Calculated properties

Formula & Space group & Case & lab value & Theory & Remark & Result \\
\hline
zinc-blende ZnS & F-43m & - & volume = 19.78 Å³/atom (diffraction) & PBE+U & - & mean atomic volume 20.3 A^3/atom \\
WVSe$_4$ & P-6m2 & Nb$_\text{W}$ defect, 1-in-4 replacement & - & PBE+D3(BJ) & - & cell length a 3.307 Å; unit cell dimension c 12.45 Å; average nearest-neighbor distance at the 6-coordinate dopant site 2.567 Å; change in average atomic volume 0.552 % \\
Co$_4$NiSi$_{10}$ & R-3m & Sn$_\text{Si}$ defect (site 5 of 5), 10% Sn doping & - & TPSS & - & density of electronic states g(E) within roughly 0.4 eV on either side of the Fermi level 0.295 states/eV per atom \\
L12 Pd$_3$Fe & - & (111)-oriented surface, 4.4 Å slab & - & r²SCAN & doubtful: it includes the strain energy of another functional's geometry & surface energy σ 1.58 J/m2 \\